## ordered In₀.₈Al₀.₂Sb in R-3m, No. 166
HSE06 results
volume per atom: 27.0 A^3/atom

## C5 Hf1 Mo1 Si3 in P3m1, No. 156
SCAN+rVV10 results
volume per atom: 11.8 A^3/atom

## HfCuGa in P-62m
OFR2 results
volume per atom: 15.5 A^3/atom

## C6 Hf5 Ta1 in C2/m, No. 12
PET-OMAD-S (machine-learned potential) results
volume per atom: 12.0 A^3/atom

## Ag4Cl2IBr in Ama2
r2SCAN results
volume per atom: 29.7 A^3/atom

## O5 P1 V1 in P4/nmm, No. 129
LDA results
remark: doubtful: it relaxed to a cell whose proportions differ from the given one's by over 8%
volume per atom: 10.9 A^3/atom
expt.: O5 P1 V1 (Pnma): volume 11.87 Å³/atom (diffraction)

## C4 F4 N4 S1 Se3 Sn4 in Pm, No. 6
rev-vdW-DF2 results
volume per atom: 20.4 A^3/atom

## Cu4 Ni1 Pt2 Rh1 in I4/mmm, No. 139, -1.5% biaxial strain in the (001) plane
r²SCAN+SOC results
volume per atom: 12.6 A^3/atom

## Fe1 In1 Ru1 V1 in F-43m, No. 216
HSE12s results
volume per atom: 13.9 A^3/atom

## In1 Mg7 in P-6m2, No. 187
r2SCAN results
volume per atom: 22.3 A^3/atom

## Mo1 Nb3 Se2 Te6 in P3m1, No. 156
r²SCAN+rVV10 results
volume per atom: 25.6 A^3/atom

## Ag2CdSnS2Se2 in Aem2
PET-MAD-S 1.6 (machine-learned potential) results
volume per atom: 26.6 A^3/atom

## Cs1 Se2 Ti1 in C2/c, No. 15
r2SCAN results
volume per atom: 35.9 A^3/atom

## Pt1 Se2 in R-3m, No. 166
rev-vdW-DF2 results
volume per atom: 21.6 A^3/atom
expt.: Pt1 Se2 (P-3m1): volume 20.18 Å³/atom (diffraction)

## Hf5 In2 N3 in R-3m, No. 166
r2SCAN results
volume per atom: 15.7 A^3/atom

## Cu2TiN2 in P-3m1
r²SCAN+SOC results
volume per atom: 10.1 A^3/atom

## Ca1 O4 Sr1 Ti1 in Cmcm, No. 63
PBEsol results
volume per atom: 12.9 A^3/atom

## D024 TiPt₃ in P6₃/mmc, No. 194, +1.5% biaxial strain in the (10-10) plane
MEAM (force field) results
volume per atom: 15.6 A^3/atom
expt.: unstrained TiPt3 (P-3m1): volume 14.61 Å³/atom (diffraction)

## In4 Ir1 Pt3 Sr2 in P-4m2, No. 115, at 6 GPa
HSE06 results
volume per atom: 21.6 A^3/atom

## α-WO₃ in P4/nmm, No. 129
GAM results
volume per atom: 14.7 A^3/atom
expt.: volume 13.83 Å³/atom (diffraction)

## Ba1 Li2 Si1 in P6₃/mmc, No. 194
PBEsol results
volume per atom: 23.6 A^3/atom
expt.: Ba1 Li2 Si1 (Pmmn): volume 25.00 Å³/atom (diffraction)

## Ga5AsSb4 in I-4, +0.75% biaxial strain in the (110) plane
HSE06 results
volume per atom: 27.9 A^3/atom

## C₄H₁₂CuN₂O₆ in C2/c, No. 15
rVV10 results
volume per atom: 8.2 A^3/atom
expt.: volume 8.51 Å³/atom (diffraction)

## Ge2HgS2Te in P-3m1
PET-MAD-S 1.6 (machine-learned potential) results
volume per atom: 22.4 A^3/atom